Relaxed structures from a DFT study of interstitial Mo in Sb2S3 (Pnma)

They can include metastable forms and reference structures, such as a clean host or a free molecule. Learned potentials proposed many of the starting structures, and made any amorphous part.

A periodic cell (MoS72Sb48, charge +5, atomic moments summing to 0.8 μB), relaxed in r2SCAN+rVV10:
121
Lattice="0 11.4668 -11.2231 0 -11.4668 -11.2231 -11.522 0 -11.2231" pbc="T T T"
Sb -11.488 3.249 -29.51
Sb -9.438 -1.234 -28.021
S -7.671 1.419 -26.986
S -7.763 -2.211 -26.395
Sb -9.61 2.526 -25.698
S -9.634 -5.177 -25.584
S -5.721 0.495 -24.251
S -9.616 0.504 -24.192
Sb -9.659 -3.217 -23.974
Sb -5.923 -3.158 -24.001
S -7.652 3.411 -23.455
S -11.515 3.441 -23.446
S -11.314 7.208 -22.762
S -7.784 -4.323 -22.724
S -7.562 7.14 -22.72
Sb -11.475 -10.328 -22.642
Sb -3.932 1.145 -22.623
Sb -7.737 1.195 -22.393
Sb -9.601 -6.927 -21.652
Sb -9.561 4.545 -21.726
Sb -5.727 4.534 -21.662
S -1.901 -1.631 -21.573
S -9.639 -1.492 -21.398
S -9.506 9.963 -21.376
S -5.806 -1.526 -21.346
S -9.633 -9.211 -20.71
S -5.723 2.249 -20.717
S -9.567 2.276 -20.706
Sb -3.956 -3.01 -20.602
Sb -11.338 8.498 -20.545
S -1.949 2.448 -20.377
Sb -7.754 -2.638 -20.102
Mo -1.934 0.196 -20.133
Sb -7.58 8.836 -20.132
S -3.878 -6.234 -19.978
S -11.485 5.232 -19.976
S -7.699 -6.254 -19.937
S -11.512 -6.22 -19.908
S -7.654 5.209 -19.942
S -3.838 5.253 -19.917
S -0.214 -0.348 -18.874
S -3.61 -0.321 -18.847
S -7.754 -0.529 -18.644
S -7.585 10.937 -18.647
Sb -7.698 -8.254 -18.409
Sb -11.513 3.223 -18.43
Sb -7.654 3.224 -18.401
Sb -3.879 3.276 -18.295
S -1.909 -3.468 -17.851
S -5.717 -3.413 -17.927
S -9.619 8.062 -17.926
S -9.656 -3.423 -17.807
S -5.689 8.043 -17.799
S -1.916 -7.143 -17.168
S -5.778 -7.173 -17.129
S -9.564 -7.109 -17.09
S -9.581 4.291 -17.128
S -1.919 4.34 -17.068
S -5.808 4.376 -17.073
Sb -9.637 -1.079 -17.019
Sb -5.707 10.388 -17.009
Sb -5.901 -1.249 -16.783
Sb -1.899 -1.312 -16.686
Sb -3.784 -4.59 -16.177
Sb -0.035 -4.587 -16.177
Sb -11.478 -4.576 -16.096
Sb -7.604 -4.584 -16.084
Sb -7.741 6.892 -16.082
Sb -3.872 6.902 -16.113
S -3.836 -9.998 -15.86
S -7.702 1.411 -15.752
S -3.846 1.456 -15.776
S -0.005 1.461 -15.786
S -3.807 -2.283 -15.159
S -0.01 -2.281 -15.155
S -7.585 -2.216 -15.182
S -3.812 9.144 -14.986
Sb -5.76 -8.911 -14.582
Sb -1.924 -8.915 -14.595
Sb -9.614 2.562 -14.597
Sb -5.762 2.525 -14.474
Sb -1.927 2.555 -14.533
S -5.712 -5.179 -14.365
S -1.909 -5.19 -14.398
S -9.478 -5.15 -14.326
S -1.905 6.232 -14.295
S -5.869 6.324 -14.328
Sb -1.905 8.476 -13.339
S -1.914 -10.985 -13.098
S -9.661 0.507 -13.009
S -5.755 0.506 -12.966
S -1.918 0.518 -13.005
Sb -9.435 -3.163 -12.763
Sb -5.695 -3.217 -12.756
Sb -1.918 -3.193 -12.813
S -3.753 -8.024 -12.183
S -0.084 -8.018 -12.177
S -7.712 3.414 -12.224
S -3.849 3.441 -12.226
S -4.036 7.186 -11.56
S -3.775 -4.347 -11.539
S -0.058 -4.347 -11.535
Sb -3.825 1.153 -11.271
Sb -0.022 1.16 -11.252
Sb -7.642 1.204 -11.146
Sb -1.878 -6.744 -10.468
Sb -5.791 4.538 -10.509
Sb -1.912 4.548 -10.518
S -5.697 -1.487 -10.184
S -1.913 -1.466 -10.221
S -5.792 2.276 -9.482
S -1.917 2.329 -9.476
Sb -3.792 -2.608 -8.967
Sb -0.027 -2.608 -8.969
S -3.779 -0.52 -7.461
S -0.05 -0.519 -7.464
Sb -3.842 3.231 -7.195
S -1.913 -3.468 -6.545
Sb -1.912 -1.13 -5.724
S -0.002 1.471 -4.643
S -0.013 -2.323 -3.761

A periodic cell (MoS36Sb24, charge +5, atomic moments summing to 0.8 μB), relaxed in r2SCAN+rVV10 with forces of up to 0.13 eV/Å left:
61
Lattice="0 0 -11.2231 0 -11.4668 0 -11.522 0 0" pbc="T T T"
Sb -3.773 -10.073 -11.048
Sb -5.687 -6.837 -10.565
Sb -1.839 -6.829 -10.525
Sb -9.494 -6.793 -10.443
S -1.993 -1.447 -10.265
S -5.84 -1.449 -10.198
S -9.705 -1.351 -10.09
S -9.527 -9.296 -9.691
S -5.661 -9.155 -9.53
S -1.904 -9.145 -9.496
Sb -3.915 -2.554 -8.991
Sb -7.748 -2.533 -8.888
Sb -0.086 -2.522 -8.944
S -11.394 -6.336 -8.757
S -3.797 -6.18 -8.773
S -7.66 -6.337 -8.749
S -3.884 -0.472 -7.489
Sb -3.745 -8.222 -7.39
S -7.729 -0.488 -7.362
S -0.184 -0.487 -7.32
Sb -7.665 -8.306 -7.058
Sb -11.424 -8.281 -7.046
S -9.669 -3.392 -6.571
S -5.755 -3.432 -6.586
S -2.056 -3.484 -6.529
S -1.85 -7.13 -5.973
S -5.715 -7.189 -5.929
S -9.526 -7.091 -5.89
Sb -2.03 -1.163 -5.84
Sb -5.913 -1.128 -5.781
Sb -9.694 -1.22 -5.422
Sb -3.799 -4.704 -4.837
Sb -11.486 -4.528 -4.827
Sb -7.683 -4.521 -4.848
S -3.809 -9.855 -4.707
S -7.672 -9.917 -4.568
S -11.47 -9.837 -4.542
S -7.717 -2.222 -3.882
S -0.062 -2.254 -3.837
S -4.093 -2.468 -3.587
Sb -5.802 -8.676 -3.48
Mo -3.647 -0.242 -3.361
Sb -9.548 -8.747 -3.265
Sb -1.761 -8.617 -3.318
S -9.616 -5.166 -3.082
S -5.838 -5.231 -3.068
S -1.931 -5.239 -3.079
S -5.401 -11.056 -2.104
S -1.985 -11.005 -2.05
S -9.55 -10.906 -1.837
Sb -9.648 -3.175 -1.563
Sb -5.866 -3.257 -1.448
Sb -1.933 -3.237 -1.439
S -0.059 -8.062 -1.159
S -7.518 -8.055 -1.133
S -3.775 -7.93 -1.017
S -11.514 -4.301 -0.226
S -7.809 -4.318 -0.197
S -3.881 -4.324 -0.239
Sb -11.305 -10.288 -0.054
Sb -7.718 -10.249 -0.063

A periodic cell (MoS72Sb48, charge +5, atomic moments summing to 0.8 μB), relaxed in r2SCAN+rVV10:
121
Lattice="0 11.4668 -11.2231 0 -11.4668 -11.2231 -11.522 0 -11.2231" pbc="T T T"
Sb -11.356 3.15 -29.537
Sb -9.574 -1.243 -27.932
Sb -11.462 -4.557 -27.271
S -7.542 1.467 -27.004
S -11.313 1.574 -26.943
S -7.689 -2.316 -26.31
Sb -9.397 2.674 -25.714
S -9.55 6.269 -25.577
S -9.594 -5.231 -25.548
S -9.397 0.567 -24.229
S -5.639 0.567 -24.198
Sb -5.751 -3.215 -24.061
Sb -9.603 -3.205 -24.048
S -11.518 3.387 -23.66
S -7.553 3.474 -23.358
S -7.678 -4.272 -22.752
S -11.497 -4.344 -22.732
S -7.75 7.098 -22.676
S -11.486 7.181 -22.737
Sb -11.228 1.213 -22.462
Sb -7.527 1.152 -22.518
Sb -3.799 1.204 -22.377
Sb -9.533 -6.885 -21.672
Sb -5.695 4.597 -21.656
Sb -9.525 4.629 -21.605
S -1.892 -1.464 -21.492
S -5.748 -1.449 -21.456
S -9.615 -1.406 -21.399
S -9.6 10.079 -21.35
S -9.431 -9.272 -20.856
S -9.67 2.236 -20.79
S -5.691 2.363 -20.55
S -1.896 2.365 -20.555
Sb -7.677 -2.554 -20.214
Sb -3.833 -2.552 -20.226
Sb -11.516 8.916 -20.23
Sb -7.661 8.948 -20.086
S -7.572 -6.34 -19.983
S -3.82 -6.287 -20.007
S -11.296 -6.327 -19.933
S -7.78 5.178 -19.864
S -3.793 5.322 -19.862
S -7.676 -0.492 -18.662
S -3.806 -0.47 -18.746
Sb -3.764 3.188 -18.687
S -0.072 -0.496 -18.583
S -7.658 10.946 -18.56
Sb -7.567 -8.303 -18.322
Sb -7.736 3.145 -18.309
S -9.597 -3.416 -17.886
S -5.691 -3.435 -17.871
S -2 -3.479 -17.809
S -9.616 8.031 -17.82
S -5.745 7.991 -17.835
S -5.66 -7.136 -17.162
S -1.973 -7.14 -17.155
S -1.714 4.25 -17.158
S -9.421 -7.147 -17.108
Sb -1.946 -1.159 -17.114
S -5.861 4.213 -17.114
S -9.687 4.287 -17.079
Sb -5.919 -1.168 -17.013
Sb -5.738 10.289 -16.899
Sb -9.684 -1.198 -16.827
Sb -3.772 -4.701 -16.079
Sb -11.494 -4.558 -16.147
Sb -7.652 -4.541 -16.088
Sb -7.649 6.88 -16.113
Sb -3.818 6.87 -16.114
S -3.787 1.623 -15.934
S -3.818 -10.034 -15.822
S -7.776 1.482 -15.736
S -7.653 -2.23 -15.178
S -11.492 -2.293 -15.123
S -0.012 -2.285 -15.087
S -3.816 9.096 -15.077
S -4.041 -2.465 -14.843
Sb -1.95 -8.894 -14.555
Mo -3.603 -0.226 -14.635
Sb -5.882 2.725 -14.643
Sb -1.637 2.837 -14.569
Sb -5.668 -8.882 -14.543
Sb -9.698 2.632 -14.54
S -1.849 6.207 -14.356
S -5.784 -5.248 -14.325
S -1.921 -5.248 -14.316
S -5.771 6.219 -14.345
S -5.376 0.362 -13.379
S -1.951 0.43 -13.319
S -1.984 -10.915 -12.999
S -9.741 0.528 -13.036
Sb -9.584 -3.23 -12.795
Sb -1.911 8.246 -12.843
Sb -5.824 -3.276 -12.704
Sb -1.902 -3.265 -12.705
S -7.568 3.336 -12.46
S -3.768 3.5 -12.332
S -0.056 -8.009 -12.175
S -3.802 -7.953 -12.075
S -3.82 7.16 -11.566
S -3.865 -4.34 -11.486
Sb -0.068 -10.342 -11.338
Sb -7.858 1.173 -11.306
Sb -3.779 1.39 -11.107
Sb -1.838 -6.88 -10.462
Sb -5.688 4.595 -10.545
Sb -1.913 4.626 -10.49
S -5.758 -1.459 -10.198
S -1.933 -1.446 -10.233
S -5.67 2.248 -9.627
S -1.915 2.285 -9.572
Sb -3.833 -2.556 -8.97
Sb -0.01 -2.526 -8.907
S -0.022 5.18 -8.71
S -3.842 -0.537 -7.414
S -0.056 -0.509 -7.394
Sb -3.81 3.147 -7.18
Sb -0.035 3.186 -7.114
S -1.917 -3.477 -6.615
Sb -1.945 -1.19 -5.658
S -0.073 1.465 -4.581

A periodic cell (MoS36Sb24, charge +4, atomic moments summing to 1.6 μB), relaxed in r2SCAN+rVV10 with forces of up to 0.19 eV/Å left:
61
Lattice="0 0 -11.2231 0 -11.4668 0 -11.522 0 0" pbc="T T T"
Sb -11.435 -10.311 -11.212
Sb -3.967 -10.308 -11.189
Sb -9.601 -6.991 -10.498
Sb -5.774 -6.972 -10.525
Sb -1.934 -6.973 -10.499
S -5.934 -1.505 -10.275
S -9.627 -1.518 -10.186
S -1.9 -1.554 -9.779
S -9.647 -9.316 -9.601
S -5.76 -9.298 -9.609
S -1.939 -9.207 -9.475
Sb -11.388 -3.079 -9.284
Sb -4.081 -2.812 -9.133
Sb -7.75 -2.607 -8.906
S -7.699 -6.399 -8.812
S -11.487 -6.3 -8.801
S -3.892 -6.279 -8.808
S -4.036 -0.489 -7.636
S -7.69 -0.556 -7.369
S -11.293 -0.321 -7.434
Mo -1.827 -1.219 -7.333
Sb -11.516 -8.282 -7.151
Sb -3.827 -8.266 -7.215
Sb -7.681 -8.327 -7.059
S -1.858 -3.401 -6.772
S -5.721 -3.451 -6.56
S -9.618 -3.42 -6.524
S -1.921 -7.115 -5.972
S -5.758 -7.161 -5.944
S -9.58 -7.137 -5.923
Sb -5.783 -1.13 -5.718
Sb -9.513 -1.152 -5.544
Sb -7.635 -4.552 -4.894
Sb -3.804 -4.515 -4.851
Sb -11.47 -4.499 -4.844
S -3.806 -10.014 -4.685
S -0.088 -9.952 -4.663
S -7.713 -10.017 -4.591
Sb -1.964 -0.61 -4.457
S -7.641 -2.272 -3.861
S -3.799 -2.261 -3.702
S -0.004 -2.244 -3.724
Sb -1.952 -8.821 -3.293
Sb -5.803 -8.98 -3.24
Sb -9.618 -8.95 -3.249
S -9.634 -5.168 -3.13
S -5.675 -5.176 -3.147
S -1.912 -5.194 -3.051
S -1.939 -11.105 -2.087
S -5.75 -11.056 -1.831
S -9.647 -11.046 -1.845
Sb -1.955 -3.18 -1.659
Sb -9.494 -3.15 -1.606
Sb -5.827 -3.165 -1.567
S -7.684 -8.15 -1.187
S -3.833 -8.124 -1.086
S -0.064 -8.136 -1.122
S -7.67 -4.39 -0.375
S -11.458 -4.314 -0.349
S -3.862 -4.236 -0.284
Sb -7.703 -10.411 -0.164

A periodic cell (MoS72Sb48, charge +4, atomic moments summing to 1.6 μB), relaxed in r2SCAN+rVV10:
121
Lattice="0 11.4668 -11.2231 0 -11.4668 -11.2231 -11.522 0 -11.2231" pbc="T T T"
Sb -9.623 -1.188 -28.041
Sb -11.496 -4.611 -27.3
S -7.739 1.455 -27.017
S -7.625 -2.28 -26.329
Sb -9.654 2.542 -25.755
Sb -5.81 2.494 -25.66
S -9.524 -5.244 -25.555
S -9.717 6.295 -25.549
S -5.801 0.432 -24.243
S -9.665 0.489 -24.25
Sb -9.464 -3.188 -24.129
Sb -5.722 -3.195 -23.898
S -7.686 3.372 -23.525
S -7.61 -4.366 -22.779
S -11.422 -4.239 -22.803
S -7.766 7.092 -22.761
Sb -7.76 1.099 -22.554
Sb -11.389 -10.289 -22.448
Sb -3.972 1.188 -22.41
Sb -9.593 -6.958 -21.714
Sb -9.621 4.511 -21.674
Sb -5.772 4.525 -21.726
S -9.451 -1.498 -21.468
S -5.717 -1.484 -21.359
S -1.937 -1.505 -21.351
S -9.694 9.997 -21.364
S -9.671 -9.291 -20.806
S -5.715 2.192 -20.804
S -9.574 2.24 -20.709
S -1.933 2.261 -20.728
Sb -11.29 -2.983 -20.593
Sb -7.614 -2.595 -20.123
Sb -3.819 -2.627 -20.076
Sb -7.791 8.861 -20.142
S -7.785 -6.342 -19.971
S -7.595 5.122 -19.978
S -3.856 5.171 -19.988
S -3.872 -6.269 -19.929
S -11.491 5.199 -19.928
S -11.233 -0.353 -18.747
S -3.842 -0.572 -18.577
S -0.033 -0.576 -18.574
S -7.625 -0.548 -18.578
S -7.765 10.916 -18.611
Sb -11.491 3.161 -18.415
Sb -3.815 3.177 -18.38
Sb -0.032 3.173 -18.359
Sb -7.724 -8.303 -18.315
Sb -7.64 3.163 -18.314
S -5.74 8.05 -17.854
S -1.936 -3.505 -17.769
S -9.615 -3.404 -17.761
S -9.628 7.985 -17.761
S -5.738 -3.484 -17.731
S -5.816 -7.176 -17.169
S -1.929 -7.202 -17.16
S -9.542 4.305 -17.174
S -1.928 4.324 -17.151
S -9.659 -7.15 -17.115
S -5.713 4.318 -17.123
Sb -1.92 -1.197 -16.876
Sb -5.841 10.333 -16.94
Sb -5.789 -1.174 -16.838
Sb -9.56 -1.111 -16.849
Sb -7.741 -4.55 -16.076
Sb -7.623 6.91 -16.107
Sb -3.898 -4.657 -16.022
Sb -3.773 6.968 -16.015
S -3.854 -9.996 -15.883
S -11.498 1.524 -15.863
S -3.822 1.426 -15.81
S -0.04 1.42 -15.809
S -7.636 1.462 -15.785
S -0.005 -2.367 -15.012
S -7.704 -2.297 -15.04
S -11.52 -2.21 -14.961
S -3.868 9.26 -14.987
S -3.827 -2.403 -14.948
Sb -1.925 -8.847 -14.582
Sb -1.933 2.487 -14.504
Sb -5.723 2.552 -14.532
Sb -9.568 2.537 -14.439
S -5.638 6.31 -14.354
S -5.819 -5.274 -14.285
S -1.926 6.29 -14.287
S -1.909 -5.257 -14.242
S -1.922 -11.152 -13.379
Sb -2.012 -3.1 -13.074
S -9.563 0.459 -13.029
S -5.702 0.493 -13.025
S -1.929 0.473 -12.962
Sb -5.887 -3.203 -12.852
Sb -9.644 -3.194 -12.687
Sb -1.929 8.248 -12.622
S -0.053 -8.123 -12.362
S -3.811 -8.122 -12.344
S -7.672 3.381 -12.283
S -3.833 3.403 -12.171
S -0.017 3.403 -12.182
S -3.883 -4.161 -11.537
S -0.022 7.109 -11.457
S -3.837 7.106 -11.447
Sb -7.603 1.107 -11.316
Sb -3.845 1.136 -11.215
Sb -0.006 1.144 -11.2
Sb -1.936 -6.947 -10.473
Sb -5.745 4.502 -10.453
Sb -1.914 4.52 -10.432
S -5.967 -1.502 -10.262
S -1.84 -1.485 -9.758
S -5.801 2.239 -9.474
S -1.916 2.256 -9.421
Sb -4.074 -2.761 -9.161
Sb -0.05 8.838 -8.867
S -0.004 -6.313 -8.764
S -4.025 -0.458 -7.64
Mo -1.83 -1.168 -7.314
Sb -3.869 3.167 -7.208
S -1.867 -3.339 -6.791
Sb -0.018 -4.489 -4.803
Sb -1.953 -0.711 -4.434

A periodic cell (MoS36Sb24, charge +5, atomic moments summing to 0.8 μB), relaxed in r2SCAN+rVV10 with forces of up to 0.11 eV/Å left:
61
Lattice="0 0 -11.2231 0 -11.4668 0 -11.522 0 0" pbc="T T T"
Sb -11.438 -10.326 -11.153
Sb -3.958 -10.326 -11.18
Sb -9.594 -7.006 -10.489
Sb -5.777 -7.003 -10.487
Sb -1.926 -7.003 -10.503
S -5.751 -1.57 -10.155
S -9.627 -1.564 -10.131
S -1.96 -1.687 -9.85
S -9.642 -9.328 -9.564
S -5.753 -9.33 -9.588
S -1.938 -9.201 -9.43
Sb -11.385 -3.187 -9.295
Sb -3.999 -3.22 -9.343
Sb -7.679 -2.64 -8.895
S -7.691 -6.391 -8.79
S -11.48 -6.291 -8.798
S -3.911 -6.291 -8.801
Mo -1.951 -1.163 -7.478
S -11.461 -0.26 -7.46
S -7.676 -0.551 -7.382
S -3.91 -0.168 -7.442
Sb -3.826 -8.26 -7.122
Sb 0.001 -8.264 -7.137
Sb -7.679 -8.301 -7.038
S -1.935 -3.332 -6.798
S -9.652 -3.401 -6.596
S -5.685 -3.411 -6.589
S -9.582 -7.135 -5.894
S -5.774 -7.128 -5.896
S -1.909 -7.086 -5.938
Sb -5.851 -1.151 -5.629
Sb -9.509 -1.143 -5.631
Sb -7.649 -4.559 -4.95
Sb -11.483 -4.473 -4.885
Sb -3.816 -4.476 -4.904
S -0.098 -9.954 -4.659
S -7.708 -10.043 -4.564
S -3.813 -9.929 -4.648
Sb -1.911 -0.533 -4.475
S -7.665 -2.197 -3.98
S -3.782 -2.256 -3.696
S -0.03 -2.221 -3.725
Sb -1.943 -8.793 -3.252
Sb -9.6 -8.98 -3.206
Sb -5.81 -8.968 -3.211
S -9.61 -5.099 -3.176
S -5.739 -5.122 -3.187
S -1.901 -5.195 -3.095
S -1.942 -11.101 -2.088
S -9.659 -11.064 -1.798
S -5.739 -11.059 -1.804
Sb -1.912 -3.149 -1.784
Sb -5.854 -3.142 -1.594
Sb -9.495 -3.129 -1.548
S -7.71 -8.198 -1.155
S -3.823 -8.134 -1.074
S -0.052 -8.145 -1.062
S -7.665 -4.379 -0.358
S -11.411 -4.338 -0.384
S -3.895 -4.339 -0.421
Sb -7.698 -10.452 -0.12

A periodic cell (MoS72Sb48, charge +5, atomic moments summing to 0.8 μB), relaxed in r2SCAN+rVV10:
121
Lattice="0 11.4668 -11.2231 0 -11.4668 -11.2231 -11.522 0 -11.2231" pbc="T T T"
Sb -9.61 -1.11 -28.15
Sb -11.475 -4.603 -27.305
S -7.727 1.451 -27.006
S -7.622 -2.232 -26.356
Sb -9.647 2.536 -25.738
S -9.488 -5.193 -25.554
S -9.703 6.343 -25.57
S -9.677 0.486 -24.229
S -5.819 0.46 -24.225
Sb -9.451 -3.185 -24.062
Sb -5.72 -3.16 -23.898
S -7.708 3.37 -23.482
S -11.39 -4.28 -22.834
S -7.598 -4.345 -22.743
S -7.755 7.117 -22.739
Sb -7.776 1.098 -22.517
Sb -11.4 -10.304 -22.402
Sb -3.985 1.164 -22.405
Sb -9.581 -6.972 -21.71
Sb -9.626 4.515 -21.663
Sb -5.795 4.497 -21.711
S -9.56 -1.514 -21.353
S -5.73 -1.481 -21.358
S -1.913 -1.502 -21.377
S -9.618 9.984 -21.351
S -9.648 -9.296 -20.782
S -5.725 2.173 -20.78
S -1.924 2.242 -20.713
S -9.592 2.251 -20.679
Sb -11.341 -3.121 -20.593
Sb -7.638 -2.608 -20.105
Sb -3.814 -2.633 -20.131
Sb -7.707 8.851 -20.093
S -11.516 -6.32 -19.99
S -7.764 -6.326 -19.963
S -7.606 5.138 -19.961
S -3.859 5.142 -19.986
S -3.879 -6.233 -19.928
S -11.498 5.232 -19.925
S -11.431 -0.213 -18.685
S -7.621 -0.525 -18.6
S -3.808 -0.54 -18.64
S -0.024 -0.544 -18.639
S -7.732 10.933 -18.594
Sb -11.509 3.211 -18.403
Sb -7.712 -8.274 -18.307
Sb -7.651 3.187 -18.303
Sb -3.818 3.182 -18.328
Sb -0.021 3.181 -18.331
S -1.917 -3.486 -17.771
S -9.637 -3.381 -17.818
S -5.718 -3.44 -17.768
S -9.635 8.023 -17.765
S -5.71 8.083 -17.815
S -9.646 -7.134 -17.102
S -5.823 -7.139 -17.138
S -1.927 -7.146 -17.131
S -9.549 4.321 -17.142
S -5.719 4.332 -17.099
S -1.92 4.341 -17.136
Sb -5.744 -1.108 -16.927
Sb -1.916 -1.147 -16.938
Sb -9.474 -1.16 -16.794
Sb -5.873 10.301 -16.776
Sb -3.872 -4.6 -16.091
Sb -7.758 -4.54 -16.111
Sb -7.591 6.919 -16.116
Sb -3.775 7.003 -16.031
S -3.858 -9.921 -15.832
S -3.816 1.442 -15.805
S -0.03 1.444 -15.812
S -7.646 1.456 -15.775
S -7.728 -2.224 -15.13
S -3.811 -2.353 -14.976
S -0.025 -2.353 -14.975
S -11.498 -2.174 -14.965
S -3.844 9.286 -14.971
Sb -1.929 -8.813 -14.506
Sb -5.728 2.539 -14.503
Sb -1.925 2.508 -14.494
Sb -5.812 -8.94 -14.432
Sb -9.563 2.522 -14.42
S -5.647 6.338 -14.353
S -5.865 -5.191 -14.33
S -1.916 -5.213 -14.272
S -1.912 6.315 -14.283
S -1.927 -11.109 -13.324
Sb -1.919 -2.987 -13.249
S -9.558 0.455 -13.002
S -5.69 0.483 -13.004
S -1.918 0.486 -12.965
Sb -5.908 -3.184 -12.84
Sb -9.636 -3.16 -12.663
Sb -1.917 8.287 -12.636
S -3.82 -8.124 -12.312
S -0.037 -8.125 -12.31
S -7.672 3.359 -12.277
S -3.826 3.412 -12.179
S -0.02 3.413 -12.174
S -3.959 -4.281 -11.62
S -3.83 7.139 -11.464
S -0.003 7.138 -11.459
Sb -7.603 1.094 -11.299
Sb -3.845 1.157 -11.193
Sb -0.009 1.155 -11.196
Sb -1.927 -6.981 -10.476
Sb -5.737 4.518 -10.436
Sb -1.919 4.542 -10.429
S -5.784 -1.524 -10.115
S -1.918 -1.614 -9.838
S -5.781 2.251 -9.466
Sb -4 -3.138 -9.377
S -1.925 2.296 -9.403
Sb -0.011 8.829 -8.911
Mo -1.916 -1.116 -7.458
S -3.909 -0.194 -7.446
Sb -3.86 3.214 -7.17
S -1.91 -3.273 -6.778
Sb -0.054 -4.463 -4.8
S -0.005 1.535 -4.609
Sb -1.901 -0.638 -4.433

A periodic cell (MoS36Sb24, charge +6), relaxed in HSE06 with forces of up to 0.11 eV/Å left:
61
Lattice="0 0 -11.2231 0 -11.4668 0 -11.522 0 0" pbc="T T T"
Sb -11.422 -10.291 -11.118
Sb -3.978 -10.296 -11.149
Sb -1.92 -7.017 -10.586
Sb -9.584 -7.007 -10.497
Sb -5.783 -6.999 -10.485
S -9.602 -1.561 -10.092
S -5.78 -1.587 -10.113
S -1.942 -1.74 -9.952
S -9.631 -9.31 -9.581
S -5.765 -9.312 -9.607
S -1.935 -9.155 -9.457
Sb -11.319 -3.209 -9.39
Sb -4.059 -3.23 -9.392
S -11.465 -6.292 -8.857
S -3.926 -6.287 -8.852
S -7.689 -6.406 -8.809
Sb -7.685 -2.641 -8.836
Mo -1.929 -1.263 -7.643
S -0.067 -0.199 -7.46
S -3.756 -0.14 -7.453
S -7.674 -0.586 -7.328
Sb -3.817 -8.194 -7.155
Sb -0.015 -8.193 -7.178
Sb -7.684 -8.255 -7.038
S -9.674 -3.395 -6.554
S -5.665 -3.413 -6.558
S -1.938 -3.189 -6.646
S -1.913 -7.042 -5.987
S -9.592 -7.122 -5.905
S -5.771 -7.12 -5.902
Sb -9.481 -1.169 -5.579
Sb -5.855 -1.185 -5.594
Sb -7.666 -4.568 -5.011
Sb -11.433 -4.507 -4.791
Sb -3.898 -4.535 -4.771
S -0.111 -9.952 -4.676
S -3.799 -9.923 -4.665
S -7.706 -10.052 -4.559
Sb -1.899 -0.458 -4.433
S -7.66 -2.204 -4.02
S -0.037 -2.27 -3.663
S -3.786 -2.31 -3.642
Sb -1.948 -8.819 -3.256
Sb -9.582 -9.024 -3.191
Sb -5.814 -9.014 -3.206
S -9.556 -5.091 -3.171
S -5.801 -5.115 -3.168
S -1.905 -5.221 -3.047
S -1.94 -11.093 -2.085
S -9.675 -11.065 -1.777
S -5.727 -11.059 -1.783
Sb -1.925 -3.133 -1.849
Sb -5.871 -3.148 -1.56
Sb -9.468 -3.139 -1.546
S -7.714 -8.227 -1.192
S -3.812 -8.151 -1.07
S -0.058 -8.154 -1.053
S -7.672 -4.387 -0.354
S -11.358 -4.337 -0.41
S -3.957 -4.335 -0.421
Sb -7.702 -10.451 -0.163

A periodic cell (MoS36Sb24, charge +5, net moment 1 μB), relaxed in HSE06 with forces of up to 0.33 eV/Å left:
61
Lattice="0 0 -11.2231 0 -11.4668 0 -11.522 0 0" pbc="T T T"
Sb -9.631 -7.036 -10.581
Sb -5.747 -7.057 -10.395
Sb -2 -7.038 -10.377
S -5.501 -1.214 -10.058
S -9.59 -1.492 -10.032
S -2.205 -1.194 -10.045
S -9.633 -9.323 -9.603
S -5.696 -9.399 -9.417
S -2.028 -9.401 -9.443
Sb -3.837 -2.912 -9.395
Mo -3.854 -10.986 -9.213
S -7.665 -6.414 -8.814
S -0.067 -6.409 -8.809
S -3.854 -6.273 -8.698
Sb -7.71 -2.446 -8.653
Sb -11.442 -2.467 -8.63
S -7.62 -0.406 -7.281
S -0.031 -0.408 -7.278
S -3.855 -0.266 -7.191
Sb -11.515 -8.283 -7.113
Sb -7.692 -8.283 -7.114
Sb -3.835 -8.162 -6.975
S -9.593 -3.246 -6.836
S -5.726 -3.318 -6.507
S -1.914 -3.306 -6.521
S -9.608 -7.134 -5.979
S -5.834 -7.087 -5.877
S -1.829 -7.09 -5.861
Sb -9.572 -0.977 -5.735
Sb -5.884 -1.197 -5.296
Sb -1.738 -1.184 -5.318
Sb -3.799 -4.429 -4.988
Sb -7.597 -4.562 -4.755
Sb -11.516 -4.556 -4.745
S -11.492 -9.987 -4.576
S -7.78 -9.985 -4.588
S -3.883 -9.83 -4.634
S -7.707 -2.251 -3.842
S -3.824 -2.273 -3.811
S -11.454 -2.235 -3.844
Sb -5.844 -8.818 -3.394
Sb -1.909 -8.819 -3.39
Sb -9.635 -8.905 -3.286
S -5.749 -5.159 -3.125
S -9.58 -5.079 -3.068
S -1.871 -5.144 -3.123
S -5.83 -11.016 -2.057
S -1.913 -11.013 -2.055
S -9.623 -10.97 -1.797
Sb -5.835 -3.167 -1.657
Sb -1.779 -3.16 -1.653
Sb -9.564 -3.178 -1.361
S -3.873 -8.048 -1.257
S -7.65 -8.126 -0.959
S -0.072 -8.131 -0.982
Sb -3.876 -10.374 -0.755
S -3.805 -4.252 -0.372
S -7.603 -4.258 -0.251
S -0.002 -4.249 -0.248
Sb -11.479 -10.371 -0.06
Sb -7.802 -10.377 -0.051
